Simulation summary

formula & symmetry & case & experimental value & method & remark & result \\
\hline
ordered Ga0.75Al0.25As & Pmm2, orthorhombic & (100) biaxial strain, ε = -1% & - & DFT (PBEsol) & - & electron band mass 0.05 mₑ \\
BaTaO3 & Pm-3m, cubic & (111) biaxial strain, ε = +2% & - & DFT (PBEsol) & - & atomic volume 14 Å^3/atom \\
ordered Sn0.5Si0.5C & I-42d, tetragonal & - & - & DFT (PBE) & - & Debye temperature from elastic constants 673.7 K \\
CrPCl & - & two-dimensional structure, +1% in-plane uniaxial strain perpendicular to the shortest lattice vector & - & DFT (PBEsol) & - & magnetization M 0.7 μ_B/atom \\
Be2RuPt & P4/mmm, tetragonal & under 8 GPa pressure & - & PW91 & - & lowest optical phonon frequency at Γ (imaginary shown as negative) 113.5 cm-1 \\
Be2Mn & P63/mmc, hexagonal & - & density 4.494 g/cm³ (X-ray density), a = 4.231, c = 6.909 Å (MgZn2 type) & DFT (PBEsol) & - & ρ 4.946 g/cm³; mean nearest-neighbour (NN) spacing 2.144 Å; lattice parameter a 4.111 Å; unit-cell edge length c 6.695 Å; mean Mn-site bond distance (CN = 16) 2.433 Å \\
Ge3Si7 & R3m & - & - & HSEsol & - & computed smallest valence-to-conduction band gap at the same k-point 1.663 eV \\
CsCl-type HfCo & - & - & - & r2SCAN meta-GGA & not the ground state & elastic stiffness coefficient c12 92.66 GPa; elastic stiffness coefficient c44 82.30 GPa; polycrystalline Poisson's ratio ν (Hill average) 0.265; longitudinal sound velocity v_l (polycrystalline) 4.632 km s⁻¹; isotropic aggregate V_S 2.621 km s⁻¹; Debye temperature from elastic constants 345.8 K \\
delafossite silver cobalt oxide & R-3m, rhombohedral & - & - & MACE-MPA-0 (machine-learned potential) & - & atomic volume 11 Å^3/atom \\
Pt2Ge & P63/mmc & - & - & revPBE & - & electronic density of states near the Fermi level (within about 0.2 eV) 0.526 states/eV per atom \\
Ni3Al4 & C2/m, monoclinic & - & - & DFT (PBE) & - & electronic density of states near the Fermi level (within about 0.2 eV) 0.495 states/eV per atom \\
TlO4Cl & F-43m, cubic & (110) biaxial strain, ε = +0.75% & - & DFT-LDA & doubtful & electron band mass 0.73 mₑ \\
Cd3MgZn2O6 & P31m, trigonal & -0.5% uniaxial strain parallel to [11-20] & - & r2SCAN meta-GGA & - & elastic strain energy 0.089 meV/atom; σ (uniaxial, tension positive) -0.391 GPa \\
wurtzite AlN & P63mc & -4.5% uniaxial strain along [11-20] & - & revPBE+D3 & doubtful: it includes the strain energy of another functional's geometry & elastic strain energy 11.88 meV/atom \\
Y3InN4 & R-3m, rhombohedral & - & - & HSE06 hybrid DFT & - & computed smallest valence-to-conduction band gap at the same k-point 2.525 eV \\
Sc3AlN & Pm-3m, cubic & - & Young's modulus 249 GPa (cubic) & DFT (PBEsol) & - & density of states at the Fermi level 0.470 states/eV per atom; Voigt–Reuss–Hill shear modulus 91.87 GPa; Hill-averaged Young's modulus 218.3 GPa; elastic stiffness coefficient c11 244.6 GPa; elastic stiffness coefficient c12 52.74 GPa; elastic stiffness coefficient c44 89.26 GPa \\
CoNiF4 & Cmmm, orthorhombic & - & - & optB88-vdW & - & magnetization M 0.2 μ_B/atom \\
gallium nitride (GaN) & - & - & band gap 3.39 eV (300 K) & DFT (PBEsol) & - & computed smallest valence-to-conduction band gap at the same k-point 1.677 eV \\
BaNa2S2 & P-3m1 & - & - & PBE+D3(BJ) & - & E_f -1.6 eV per atom \\
ZrPt7Si5Ge3 & Pm, monoclinic & - & - & DFT (PBEsol) & - & electronic density of states near the Fermi level (within about 0.4 eV) 0.318 states/eV per atom \\
YLuAl2O6 & P-3m1, trigonal & - & - & r2SCAN meta-GGA & - & computed band gap E_g 4.2 eV \\
Na4Au2SbAs & Amm2, orthorhombic & (100) biaxial strain, ε = +1.5% & - & GLLB-SC & - & hole effective mass (harmonic mean over directions) 0.583 mₑ \\
ordered Si0.5Ge0.5 & Imm2, orthorhombic & (010) biaxial strain, ε = +1% & - & GFN1-xTB (tight binding) & - & computed smallest valence-to-conduction band gap at the same k-point 0.256 eV \\
hexagonal-diamond germanium & - & - & Ge (Fd-3m): density 5.323 g/cm³ (at STP); Ge (P63/mmc): a = 3.986, c = 6.577 Å (nanostructure, synchrotron X-ray diffraction) & DFT (PBEsol) & - & lattice parameter a 4.008 Å; unit-cell edge length c 6.607 Å; ρ 5.249 g/cm³; mean nearest-neighbour (NN) spacing 2.459 Å; distance from germanium to the closest atom in its first coordination shell 2.459 Å; longest center-to-vertex distance in the Ge coordination polyhedron 2.472 Å \\